Calculated properties

Ga4AlN5(100) (I-4) (14.1 Å thick) was studied in GGA-PBEsol, where its VBM depth below vacuum equals 5.81 eV. Within LDA, titanium monosilicide (Cmmm) is found to have a density of states within about 0.2 eV of the Fermi energy of 0.566 states/eV per atom. The (11-20) surface of HgZn4S5 (R3m) (5.8 Å film) was studied in GGA-PBEsol, where its surface energy equals 0.46 J m⁻². A 2D slab of zinc chloride (R-3m) (1-layer) was studied in PBE+D3(BJ), where its conduction band minimum below the vacuum level equals 3.24 eV. A Bi(Te) center (next to 3 Zr) in ZrSnTe4 (P-3m1) (with 25% bismuth) was studied in PBE+D3(BJ), where its lattice parameter along the a axis equals 3.966 angstrom, its lattice parameter c equals 12.96 angstrom, its ⟨d_NN⟩ (dopant site, 3-fold coordination) equals 3.090 angstrom and its ΔV_atom/V_atom equals -1.574 %. Within GGA-PBEsol, SnGeC2 (Cm) is found to have an average ε_∞ of 8.854 and a static refractive index n(0) averaged over directions of 2.976. TiRuO4 (Cmmm) was studied in HSE, where its max. atomic spin moment m_s equals 1.211 μB. Within GGA-PBEsol, TiSnGeSiO8 (P1) is found to have a formation energy from the elements of -2.21 eV/atom. TiNbSi4 (Amm2) was studied in PBE+D2, where its density of states within about 0.2 eV of the Fermi energy equals 0.413 states/eV per atom. Within GGA-PBEsol, In2PAs(11-20) (R3m) (4.2 Å thick) is found to have a calculated band-gap energy of 1.61 eV. Within GGA-PBEsol, Ga2CO(11-20) (P3m1) (8.3 Å thick) is found to have a ⟨d_NN⟩ of 1.924 angstrom, a geometric slab thickness excluding atomic radii of 6.950 angstrom and a minimum distance between any two atoms of 1.886 angstrom. RuAsP (Pmn21) was studied in B3LYP, where its calculated widest gap in the density of states around E_F equals 1.519 eV and its calculated highest occupied to lowest unoccupied eigenvalue gap equals 1.519 eV. When RuAsP (phase not stated) is measured, the optical gap is 0.8 eV (298 K, approximate, sintered powder, diffuse reflectance). Within HSE, CdZnSiO4 (I212121) is found to have a calculated band-gap energy of 3.94 eV. Within GGA-PBE, Hf2TiCN2(10-10) (P-3m1) (11.0 Å thick) is found to have a surface energy of 2.75 J m⁻². A Si(Al) center in BAlN2 (P-4m2) (1 in every 8, with -1% equibiaxial strain parallel to (001) in the ordered crystal's frame) was studied in MACE-MPA-0 (machine-learned potential), where its substitutional energy equals 0.40 eV. Within GGA-PBE, InGaAlP3(11-20) (P3m1) (7.9 Å thick) is found to have a VBM depth below vacuum of 5.47 eV. Within r2SCAN+D4, Bi2Se2S (P2/m) (remark: doubtful: it includes the strain energy of another functional's geometry) is found to have a mixing energy relative to Bi2S3 and Bi2Se3 in the R-3m structure of 9.995 meV per atom. NaCl-type calcium telluride(001) (18.9 Å thick) was studied in PW91, where its calculated minimum direct band gap equals 1.575 eV. Within PBE0@PBE, a neutral Te vacancy (6-fold site) in a sheet of Sb2SSeTe (20-atom cell) is found to have a calculated widest gap in the density of states around E_F of 1.390 eV and a calculated highest occupied to lowest unoccupied eigenvalue gap of 1.390 eV. Within WC, zinc-blende tin carbide(110) (10.7-Å-thick slab passivated with hydrogen) is found to have a VBM depth below vacuum of 4.41 eV. ZrTiFe2H2 (Amm2) was studied in r²SCAN (remark: doubtful: it includes the strain energy of another functional's geometry), where its formation energy from the elements equals -0.08 eV/atom. Within rev-vdW-DF2, Tl2AlInSe4 (I-42m) is found to have a formation energy from the elements of -0.66 eV/atom. Within PET-OMat-S (machine-learned potential), half-Heusler LuPtBi is found to have a V/N of 24.7 Å^3/atom. A sheet of 1T-SnSe2 (P-3m1) (4 layers) was studied in LDA, where its conduction band minimum below the vacuum level equals 5.62 eV. Measurements on SnSe2 (P-3m1) find an electron affinity of 5.18 eV (n-type). Within GGA-PBEsol, a neutral N interstitial in CoS2 (Pa-3) (24-atom cell, Co-rich) is found to have a defect formation energy of 3.63 eV. niobium arsenide(100) (I41md) (6.9 Å thick) was studied in HSE (remark: doubtful: the step to a band edge, which was taken from another method's bands, may not hold here), where its E_vac − E_F equals 4.69 eV. Within GGA-PBE, a neutral Te vacancy in rock-salt PbTe (Fm-3m) (32-atom cell, Te-rich) (remark: doubtful) is found to have a defect formation energy of 2.13 eV. SnSiO4(010) (Cmmm) (6.4 Å thick) was studied in PET-OMAD-S (machine-learned potential), where its surface energy equals 1.07 J m⁻². zinc-blende indium nitride was studied in PET-OMAD-S (machine-learned potential), where its V/N equals 15.5 Å^3/atom. Experimentally, InN (P63mc) has a volume of 15.39 Å³/atom (diffraction). Within PBE+D3(BJ), Cd2HgSSe2(100) (Imm2) (4.3 Å thick) (remark: doubtful: it includes the strain energy of another functional's geometry) is found to have a surface energy of 0.37 J m⁻². A Bi(Hf) center (site 1 of 2) in Hf3ZrO8 (Pmm2) (1 in every 6 substituted) was studied in GGA-PBE (remark: doubtful: it includes the strain energy of another functional's geometry), where its substitutional energy equals 8.32 eV. A neutral Hg interstitial in Mg2Hg (Pnma) (24-atom cell, Mg-rich) was studied in r2SCAN+rVV10 (remark: doubtful: it includes the strain energy of another functional's geometry), where its defect formation energy equals 2.26 eV.